| Compound | Symmetry | Functional | Remark | Calculated band gap [eV] | experimental value |
|---|---|---|---|---|---|
| Cs₂NaYbBr₆ double perovskite | - | r²SCAN | - | 0.28 | - |
| Rb₂PdSe₂ | Immm | HSE06 | - | 1.82 | - |
| RbGe₃As₃ | Cmc2₁ | HSE06 | - | 1.53 | - |
| Ag₆V₂O₇ | R-3 | HSE06 | - | 1.61 | - |
| Ba3Sm4O9 | R3 | HSE06 | 4f levels left out | 4.66 | - |
| orthorhombic CsAgCl₂ | - | HSE06 | - | 3.78 | band gap = 4.17 eV (powder, UV-vis absorption) |
| Ge₂SbTe₂ | R3m | HSE06 | - | 0.35 | - |
| Sr₂TiO₄ | P2₁/m | r²SCAN | - | 4.36 | Sr2TiO4 (Ruddlesden-Popper n=1 layered perovskite, tetragonal, I4/mmm): band gap = 3.33 eV (powder, UV-Vis diffuse reflectance) |
| Ca(BH4)2 | P42/m | HSE06 | - | 6.55 | - |
| Sc4N2S3 | C2/m | r²SCAN | - | 1.72 | - |
| RbAl(SeO₄)₂ | P-1 | DD-r²SCANH with spin-orbit coupling | - | 8.39 | - |
| CsSrCl₃ | R-3 | HSE06 | - | 6.53 | - |
| Re2Se3S | P-1 | DD-r²SCANH with spin-orbit coupling | - | 1.60 | - |
| TlB2F7 | R-3m | DD-r²SCANH with spin-orbit coupling | - | 10.05 | - |
| LuCu₅S₄ | P2₁/m | HSE06 | - | 1.94 | - |
| Pr₂Co₁₃B₄ | P-6m2 | PBE | 4f levels left out | 0.00 | - |